First-principles data

| compound | symmetry | system | functional | result | expt. |
|---|---|---|---|---|---|
| trigonal Te | - | - | optB88-vdW | c33 62.76 GPa; c44 30.41 GPa; ν_VRH 0.249; longitudinal sound velocity vl (polycrystalline) 2.758 km s⁻¹; polycrystalline shear wave velocity 1.594 km s⁻¹; ΘD (elastic) 159.9 K | C33 71 GPa (single crystal), C44 31.8 GPa (single crystal), Poisson's ratio 0.33 (hexagonal), longitudinal speed of sound 2610 m/s (hexagonal, 293 K), transverse speed of sound 1.41 km/s (polycrystal, 98% dense, ultrasonic pulse-echo), Debye temperature 152 K (compiled low-temperature limit) |
| hexagonal Li3Sb | - | - | WC | c33 75.04 GPa; c44 17.31 GPa | - |
| YCu2GaO4 | P-3m1 | on the lattice of ScCu2GaO4 | PBEsol | c33 513.4 GPa; c44 1.62 GPa; ν_VRH 0.440 | - |
| ordered Sn0.2Si0.8C | I-4m2, No. 119 | - | PBE | c33 332.1 GPa; c44 189.7 GPa; ν_VRH 0.183; empirical Vickers hardness estimate 23.25 GPa; longitudinal sound velocity vl (polycrystalline) 9.729 km s⁻¹; polycrystalline shear wave velocity 6.060 km s⁻¹ | - |
| Th2GaH4 | I4/mcm, No. 140 | - | PBEsol | c33 206.9 GPa; c44 65.32 GPa; ν_VRH 0.248; longitudinal sound velocity vl (polycrystalline) 4.440 km s⁻¹; polycrystalline shear wave velocity 2.570 km s⁻¹; ΘD (elastic) 362.5 K | - |
| ordered Ge1.5Sn1.5N4 | P-6, No. 174 | - | PBE | c33 269.0 GPa; c44 45.38 GPa; ν_VRH 0.282; empirical Vickers hardness estimate 7.829 GPa; longitudinal sound velocity vl (polycrystalline) 5.553 km s⁻¹; polycrystalline shear wave velocity 3.062 km s⁻¹ | - |
| α-GaN | - | - | PBE | c33 354.1 GPa; c44 89.28 GPa; ν_VRH 0.246; empirical Vickers hardness estimate 15.77 GPa; longitudinal sound velocity vl (polycrystalline) 7.242 km s⁻¹; polycrystalline shear wave velocity 4.204 km s⁻¹ | C33 398 GPa (wurtzite), C44 98 GPa (wurtzite, single crystal, 303 K, resonant ultrasound spectroscopy with laser-Doppler interferometry), Poisson's ratio 0.18 (single crystal, 298 K), Vickers hardness 12 GPa (wurtzite, single crystal, 2 N load, average, as-grown, Vickers indentation), longitudinal speed of sound 7.8 km/s (from the single-crystal elastic constants), transverse speed of sound 4.44 km/s (from the single-crystal elastic constants) |
| rutile WO2 | - | - | PBEsol | c33 535.0 GPa; c44 153.9 GPa; ν_VRH 0.287 | - |